DFT results

manganese telluride (MnTe) (P63/mmc) by PBEsol (remark: not the ground state) => bulk modulus 45 GPa [experiment: MnTe (F-43m): bulk modulus 37 GPa (film, from Brillouin-scattering elastic constants)]
MoReS3Se (P3m1), at p = 6 GPa by rev-vdW-DF2 (remark: doubtful: the average over energy may be far from the value at the Fermi level itself, and can even change the other way) => D(E) averaged from about 0.2 eV below to about 0.2 eV above E_F 0.566 states/eV per atom
Y4Sb3S (Pmm2) by PET-OMAD-S (machine-learned potential) => volume 27.5 Å³/atom
CoFCl (P21/m), spin-parallel state by B3PW91 => calculated E_gap 3.40 eV
Mo2ReS4Se2 (Cm), at p = 4 GPa by r2SCAN+D3(BJ) => distance from molybdenum to the furthest atom in its first coordination sphere 2.514 angstrom, (V − V_0)/V_0 -7.107 %
C7H7NO2S4 (P21/c), at p = 3 GPa by r2SCAN+D4 => volume 10.4 Å³/atom [experiment: C7H7NO2S4 (P21/c) at ambient pressure: volume 11.97 Å³/atom (100 K, diffraction)]
Ca2InBi5 (I4/mmm) by vdW-DF2 (remark: without LO-TO splitting) => highest optical phonon frequency at Γ 106 1/cm
CuPd4In (Cmmm) by PET-OMat-S (machine-learned potential) (remark: without LO-TO splitting) => highest optical phonon frequency at Γ 198 1/cm
MnFe4Co2Ni (I4/mmm) by rMS-RPBEl (remark: doubtful: it includes the strain energy of another functional's geometry) => formation energy from the elements -0.02 eV/atom
YAuPb (P63/mmc), lattice fixed to that of YCuPb by r2SCAN => mean nearest-neighbour (NN) spacing 2.831 angstrom, average distance from the Au site to its 3 nearest neighbors 2.627 angstrom
TaNbO5 (Pm), at p = 5 GPa by BLYP => calculated E_gap 1.59 eV
TiSeHBr (R3m) by evGW0@r2SCAN => calculated E_gap 2.19 eV
Fe5CoRh2 (I4/mmm), (001) biaxial strain, ε = -2.25% by HSE06 => D(E) averaged from about 0.2 eV below to about 0.2 eV above E_F 0.186 states/eV per atom, degree of spin polarisation around E_F 6.56 %, largest local magnetic moment (spin contribution) 3.385 μB, strain energy per atom 12.96 meV/atom, mean in-plane stress (negative in compression) -6.856 GPa
vanadium pentasulfide (V2S5) (P21/m) by r2SCAN+D3(BJ) => D(E) averaged from about 0.4 eV below to about 0.4 eV above E_F 0.172 states/eV per atom
TiW (P42/mmc) by AM05 => calculated E_gap 0.00 eV
ZnRhTe (F-43m), (110) biaxial strain, ε = +1.2% by PBEsol => average electron speed at the Fermi level 6.210 10⁵ m/s, strain energy per atom 1.858 meV/atom, mean in-plane stress (negative in compression) 1.206 GPa